Calculated properties

compound & space group & case & measured & method & remark & atomic volume [Å³ per atom] \\
\hline
Al2 As2 Ga1 P1 & I$\bar{4}$m2 & 2 GPa & - & GFN1-xTB (tight binding) & - & 22 \\
CsO3Cl & Pnma & - & CsO3Cl (R3m): volume 19.67 Å³/atom (298 K, diffraction) & DFT (PBEsol) & - & 22 \\
Ba1 O6 Ti3 & P4/mmm & - & - & DFT (PBE) & - & 12 \\
Cu1 Ga1 O6 Sn2 & R3 & - & - & MACE-MPA-0 (machine-learned potential) & - & 12 \\
Ni1 Si1 V1 & F$\bar{4}$3m & - & - & r2SCAN meta-GGA & - & 14 \\
hcp Ru & P6$_{3}$/mmc & - & volume 13.57 Å³/atom (diffraction) & r2SCAN meta-GGA & - & 14 \\
Bi1 O3 Ti1 & R3m & - & - & r2SCAN meta-GGA & - & 13 \\
S4 Se3 Zn7 & R3m & biaxially strained by +2.4% in the (0001) plane & - & MACE-MPA-0 (machine-learned potential) & - & 22 \\
Cu3 Mg1 O4 & P3m1 & - & - & DFT (PBEsol) & - & 11 \\
WSeTe & R3m & - & - & PBE+D3(BJ) & - & 22 \\
Hf3CN2 & C2/m & - & - & r2SCAN meta-GGA & - & 12 \\
YHg & Pm-3m & +1% biaxial strain in the (001) plane & unstrained YHg (Pm-3m): volume 24.96 Å³/atom (diffraction) & rSCAN & - & 26 \\
Hf4 N6 Nb1 Zr1 & P3m1 & biaxially strained by -3% in the (0001) plane & - & DFT (PBE) & - & 11 \\
rock salt RbH & Fm$\bar{3}$m & biaxially strained by -1% in the (001) plane & unstrained RbH (Fm-3m): volume 27.35 Å³/atom (298 K, diffraction) & DFT-LDA & - & 24 \\
NiIn$_{2}$S$_{4}$ thiospinel & - & - & - & PET-OMat-S (machine-learned potential) & - & 21 \\
Cu2 Li1 P2 & I4/mmm & ε_[001] = +2.4%, uniaxial & unstrained Cu2 Li1 P2 (I4/mmm): volume 14.43 Å³/atom (diffraction) & DFT (PBE) & - & 15 \\
Nb1 P2 Ta1 & Imm2 & - & - & PET-OMAD-S (machine-learned potential) & - & 15 \\
Al8 C3 Sn3 & C2/m & 2.5 GPa & - & PET-OMAD-S (machine-learned potential) & - & 17 \\
La1 Pd1 Ru1 Sn2 & I$\bar{4}$m2 & ε_[001] = -0.8%, uniaxial & - & DFT (PBEsol) & - & 22 \\
Ge1 O4 Zr1 & P2$_{1}$2$_{1}$2 & - & Ge1 O4 Zr1 (I41/a): volume 10.41 Å³/atom (diffraction) & DFT (PBE) & - & 11 \\
Cu1 La4 Li1 O8 & Cmmm & - & volume 12.96 Å³/atom (diffraction) & PET-MAD-S 1.6 (machine-learned potential) & - & 13 \\
TaC & R3m & - & TaC (Fm-3m): volume 11.04 Å³/atom (diffraction) & DFT (PBE) & - & 14 \\
Br4 Sn1 & P2$_{1}$/c & - & volume 38.96 Å³/atom (diffraction) & r2SCAN+D3(BJ) & - & 36 \\
Bi1 Ge1 In1 Se4 & I$\bar{4}$m2 & - & - & DFT (PBEsol) & - & 26 \\
Bi4 Ca1 Cd4 Sr1 & P2/m & - & - & DFT (PBEsol) & - & 31 \\
Janus SnSSe & - & - & - & r2SCAN+D3(BJ) & doubtful & 25 \\
CdZnO2 & P3m1 & - & - & DFT (PBEsol) & - & 14 \\
Al6 Co2 Rh1 Ru3 & Cmmm & biaxially strained by +0.8% in the (001) plane & - & r2SCAN meta-GGA & - & 13 \\
L12 TiPt3 & Pm-3m & -2.4% biaxial strain in the (001) plane & unstrained TiPt3 (Pm-3m): volume 14.80 Å³/atom (diffraction) & AM05 & - & 14 \\
Ge4 S2 Se1 Te1 & Pm & biaxially strained by -2% in the (001) plane & - & DFT-LDA & - & 21 \\
GeSi7 & Cm & - & - & Tersoff (force field) & - & 20 \\
Mo1 S2 Se2 Sn1 & P3m1 & biaxially strained by -1.6% in the (0001) plane & - & PBE+D3(BJ) & doubtful: the k-mesh, or the interpolation on it, may be too coarse & 21 \\